Computed values

Within r2SCAN+rVV10, a neutral Pt-on-Se antisite (site 1 of 4) in Pt4SSe4Te3 [Pm] (24-atom cell, from the pure elements) is found to have an energy of formation of 1.2 eV. S₈Ta₂VW [Pmm2] was studied in rVV10 (remark: doubtful), where its spin polarization near the Fermi level equals -13.08 %. The (010) surface of Rb<sub>2</sub>TiF<sub>5</sub> [Immm] (9.5 Å film) was studied in r2SCAN+D3(BJ)-ATM, where its γ<sub>surf</sub> equals 0.6 J/m^2. Within DFT-PBEsol, F<sub>S</sub> in a sheet of In<sub>2</sub>TeS (1 in 9) (remark: doubtful) is found to have an E<sub>vac</sub> − E<sub>F</sub> of 4.6 eV. A 2D sheet of MnSbTe was studied in DFT-PBEsol, where its average DOS within approximately ±0.4 eV of the Fermi level equals 0.546 states/eV per atom, its spin polarization near the Fermi level equals -12.84 % and its maximum local spin moment equals 2.655 μ_B. Within DFT (LDA), neutral V<sub>As</sub> (next to 2 Al and 2 Ga) in Ga<sub>3</sub>AlAs<sub>2</sub>Sb<sub>2</sub> [C2] (48-atom cell, from the pure elements) (remark: doubtful: it includes the strain energy of another functional's geometry) is found to have an energy of formation of 3.3 eV. Within DFT (LDA), Sc<sub>2</sub>SbSe [P-6m2] (remark: doubtful: it includes the strain energy of another functional's geometry) is found to have an E<sub>f</sub> of -1.4 eV/atom. Within HISS, the (11-20) surface of Nb<sub>2</sub>WMoC<sub>4</sub> [P3m1] (4.4 Å film) is found to have an E<sub>vac</sub> − E<sub>F</sub> of 4.1 eV. The (001) surface of LaIrGe [P2<sub>1</sub>3] (9.7 Å film) was studied in DFT-r2SCAN, where its average nearest-neighbor distance equals 2.558 Å, its slab thickness between the outermost nuclei equals 8.392 Å and its closest atom–atom distance equals 2.357 Å. The (0001) surface of BaMo<sub>3</sub>Te<sub>3</sub> [P6<sub>3</sub>/m] (4.6 Å film) was studied in PET-MAD-S 1.6 (machine-learned potential), where its γ<sub>surf</sub> equals 0.8 J/m^2. InAlGa2As2P2 [Pm] was studied in GFN1-xTB (tight binding), where its ΔE<sub>mix</sub> vs. Pmm2 InGa<sub>3</sub>As<sub>2</sub>P<sub>2</sub> and Pmm2 InAl<sub>3</sub>As<sub>2</sub>P<sub>2</sub> equals -26.91 meV atom⁻¹. A 2D sheet of 1T-cobalt diselenide (2 layers) was studied in DFT (LDA), where its average DOS within approximately ±0.2 eV of the Fermi level equals 0.704 states/eV per atom. The (010) surface of InAlSe<sub>2</sub> [P-1] (10.1 Å film) was studied in TM, where its E<sub>vac</sub> − E<sub>VBM</sub> equals 5.1 eV. Within HSE12, a neutral Ta vacancy (next to 8 Ru, 4 Ta and 2 Ti) in Ti3Ta2NbRu6 [P4mm] (24-atom cell) is found to have an average DOS within approximately ±0.4 eV of the Fermi level of 0.197 states/eV per atom. Zr substituting for W in Nb5WC3 [P3m1] (1 in 4) was studied in HSE12s, where its average DOS within approximately ±0.4 eV of the Fermi level equals 0.302 states/eV per atom. Within MS-B86bl, Ce<sub>2</sub>TeSeF<sub>2</sub> [P4mm] is found to have an average DOS within approximately ±0.4 eV of the Fermi level of 1.058 states/eV per atom, a spin polarization near the Fermi level of 99.52 % and a maximum local spin moment of 0.953 μ_B. La<sub>Ca</sub> in CaRuZn [C2/m] (1 in 12) was studied in DFT-r2SCAN, where its unit-cell edge length a equals 9.260 Å, its b lattice parameter equals 5.462 Å, its cell length c equals 5.176 Å, its average bond length at the dopant site (16 nearest neighbors) equals 3.202 Å and its change in average atomic volume equals 0.671 %. Within DFT-r2SCAN, the (010) surface of BaAg [Pnma] (7.3 Å film) is found to have an E<sub>vac</sub> − E<sub>F</sub> of 2.5 eV. The (110) surface of Y<sub>4</sub>RuPt<sub>3</sub> [P4/mmm] (4.8 Å film) was studied in DFT-HSE06, where its theoretical electronic band gap equals 0.0 eV. Nb<sub>In</sub> (site 1 of 2) in monoclinic indium vanadate [C2/m] (25% Nb) was studied in DFT-PBEsol, where its total magnetic moment per cell equals 2 μ_B and its maximum local spin moment equals 0.372 μ_B. The (0001) surface of Sc<sub>2</sub>Pd<sub>2</sub>Sn [R-3m] (14.7 Å film) was studied in rMS-RPBEl, where its E<sub>vac</sub> − E<sub>F</sub> equals 2.8 eV. HfMnCu4Ga2 [P4/mmm] was studied in DFT-r2SCAN, where its average DOS within approximately ±0.4 eV of the Fermi level equals 0.283 states/eV per atom, its spin polarization near the Fermi level equals 8.28 % and its maximum local spin moment equals 3.951 μ_B. Within DFT-r2SCAN, the (10-10) surface of ScZr<sub>2</sub>N<sub>3</sub> [P-3m1] (11.1 Å film) is found to have an E<sub>vac</sub> − E<sub>F</sub> of 4.0 eV. Within DFT-r2SCAN, the (100) surface of Ni2InSn2 [Pmmn] (6.6 Å film) is found to have a γ<sub>surf</sub> of 0.8 J/m^2. The (0001) surface of Fe<sub>6</sub>Ga [R-3m] (17.1 Å film) was studied in DFT-PBEsol, where its average DOS within approximately ±0.2 eV of the Fermi level equals 1.038 states/eV per atom and its maximum local spin moment equals 2.933 μ_B. The (11-20) surface of RuCoCu2Al6 [P3m1] (6.1 Å film) was studied in DFT-r2SCAN, where its average DOS within approximately ±0.2 eV of the Fermi level equals 0.534 states/eV per atom. Within DFT (LDA), tolbachite (CuCl2) [C2/m] is found to have a magnetization M of 0.0 μB per atom. Within r2SCAN+D3(BJ), the (100) surface of MgCdZn<sub>2</sub>O<sub>4</sub> [I-4m2] (4.4 Å film) (remark: doubtful: it includes the strain energy of another functional's geometry) is found to have a γ<sub>surf</sub> of 1.0 J/m^2. Pt<sub>Cu</sub> (site 2 of 2) in enargite-type copper selenophosphate (1 in 12) was studied in r2SCAN+rVV10, where its theoretical largest energy gap near the Fermi level equals 0.287 eV and its theoretical energy of the lowest unoccupied state relative to the highest occupied state equals 0.000 eV. Measurements on undoped Cu3PSe4 (Pmn21) find a band gap of 1.4 eV (powder, 295 K, diffuse reflectance). Within HSE12s, the (101) surface of Mg<sub>2</sub>Y<sub>3</sub> [P4/mmm] (10.9 Å film) (remark: doubtful: it includes the strain energy of another functional's geometry) is found to have a γ<sub>surf</sub> of 1.0 J/m^2. Within DFT-r2SCAN, the (100) surface of Cs<sub>2</sub>AgCuBr<sub>6</sub> [I4/mmm] (11.1 Å film) is found to have an electron affinity χ of 6.0 eV. Within DFT-PBEsol, neutral V<sub>Ta</sub> (8-fold site) in MgTiTa<sub>2</sub>O<sub>8</sub> [C2] (48-atom cell) is found to have a total magnetic moment per cell of 5 μ_B and a maximum local spin moment of 0.547 μ_B.